Calculated properties

Task: estimate the DFT (PBEsol) result for the (001) surface of cubic HfSn (space group #198) (8.4 Å slab).
Answer: work function 3.96 eV

Experimentally, PtSi (Pnma) has a work function of 5.4 eV (approximate mid-value of reported values).
Task: estimate the DFT (PBE) result for the (010) surface of orthorhombic PtSi (space group Pnma) (9.0 Å film).
Answer: work function 4.97 eV

Task: estimate the rev-vdW-DF2 result for a two-dimensional (2D) nanosheet of orthorhombic TiSnSe₄ (space group #31) (2 monolayers).
Answer: work function 6.00 eV

Task: estimate the DFT (PBE) result for the (110) surface of cubic TaW (space group #221) (11.5 Å slab).
Answer: work function 4.75 eV

Task: estimate the r2SCAN meta-GGA result for the (100) surface of monoclinic ZrTa₅C₆ (space group #12) (9.6 Å slab).
Answer: work function 4.08 eV

Q: What does revPBE give for the (101̄0) surface of hexagonal trisodium antimonide (space group #194) (9.2 Å slab)?
A: The work function is 3.02 eV.

Task: estimate the revPBE result for the (111) surface of cubic AuCd₃ (space group #221) (7.4 Å slab).
Answer: work function 4.14 eV

Task: estimate the DFT (PBEsol) result for the (010) surface of orthorhombic PdAuSn₈ (space group #21) (17.4 Å slab).
Answer: work function 4.06 eV

Task: estimate the DFT-LDA result for the (112̄0) surface of hexagonal ordered Ta₀.₅Nb₀.₅C (space group #187) (5.5 Å slab).
Answer: work function 4.35 eV

Task: estimate the r2SCAN meta-GGA result for the (010) surface of NbMnP (space group Pnma) (7.1 Å film) (remark: doubtful).
Answer: work function 4.27 eV

Task: estimate the DFT (PBEsol) result for the (001) surface of Li4RhH4 (space group I4/m) (8.1 Å film).
Answer: work function 3.11 eV

Experimentally, Pt (Fm-3m) has a work function of 5.32 eV (Richardson plot, thermionic emission).
Q: What does DFT (PBE) give for the (001) surface of Pt (space group Fm-3m) (11.9 Å film)?
A: The work function is 5.68 eV.

Q: What does DFT (PBEsol) give for a two-dimensional (2D) nanosheet of niobium(IV) selenide (-0.75% in-plane biaxial strain)?
A: The work function is 5.68 eV.

In the lab, the (001) surface of Ni (Fm-3m) shows a work function of 5.22 eV ((001) face).
Q: What does DFT-LDA give for the (001) surface of fcc nickel (5.3 Å slab)?
A: The work function is 4.98 eV.

When the (111) surface of Al (Fm-3m) is measured, the work function is 4.25 eV (fcc, (111) face).
Q: What does DFT (PBE) give for the (111) surface of fcc aluminium (20.9 Å slab)?
A: The work function is 3.84 eV.

Q: What does r2SCAN meta-GGA give for the (100) surface of monoclinic CuSn₄AuBi₄ (space group #5) (9.9 Å slab)?
A: The work function is 3.88 eV.

Q: What does revPBE give for the (100) surface of BaFe2PAs (space group I4mm) (5.7 Å film) (remark: doubtful)?
A: The work function is 3.53 eV.

Task: estimate the PBE+D3(BJ) result for a two-dimensional (2D) nanosheet of trigonal vanadium(IV) sulfide (space group #164) (3 monolayers).
Answer: work function 5.50 eV

Q: What does DFT (PBE) give for the (111) surface of AuCu3-type ScIn₃ (12.9 Å slab)?
A: The work function is 4.04 eV.

Q: What does DFT (PBEsol) give for the (110) surface of tetragonal NiCuAl₂ (space group #123) (8.2 Å slab)?
A: The work function is 4.78 eV.

Q: What does PBE+D3(BJ) give for a two-dimensional (2D) nanosheet of orthorhombic ordered W₀.₅Mo₀.₅Te₂ (space group #31) (2 monolayers)?
A: The work function is 4.41 eV.

Task: estimate the revPBE result for a (001) film of Ag (about 12 Å thick, with Pt for the outermost Ag).
Answer: work function 5.59 eV

Q: What does rev-vdW-DF2 give for a sheet of CdI2-type FeBr2 (space group P-3m1) (3 layers)?
A: The work function is 5.42 eV.

Task: estimate the DFT (PBEsol) result for a two-dimensional (2D) nanosheet of Y₂C₂IBr (remark: doubtful).
Answer: work function 4.62 eV

Task: estimate the DFT (PBE) result for the (101̄0) surface of trigonal HfTi₂N₃ (space group #164) (10.7 Å slab).
Answer: work function 4.08 eV

Q: What does DFT (PBEsol) give for the (100) surface of RhGe (space group Pnma) (11.3 Å film)?
A: The work function is 4.65 eV.

Q: What does DFT (PBEsol) give for the (100) surface of tetragonal LaAuAl₃ (space group #107) (8.8 Å slab)?
A: The work function is 4.07 eV.

Q: What does DFT (PBEsol) give for a slab model of the (0001) surface of elemental antimony (thickness of about 11 Å, with substitution of the outermost Sb by As)?
A: The work function is 4.95 eV.

When Te (P3121) is measured, the work function is 4.73 eV (approximate, photoelectric threshold).
Q: What does DFT-LDA give for the (001) surface of cubic tellurium (space group #221) (16.0 Å slab)?
A: The work function is 4.87 eV.

Q: What does DFT (PBE) give for the (001) surface of GaTa4Se8 (space group F-43m) (5.2 Å film)?
A: The work function is 4.66 eV.

Q: What does revPBE give for the (112̄0) surface of rhombohedral TiWC₂ (space group #166) (9.1 Å slab)?
A: The work function is 4.06 eV.

Q: What does DFT (PBE) give for the (11-20) surface of Co3Ge2 (space group P-6m2) (7.7 Å film)?
A: The work function is 4.80 eV.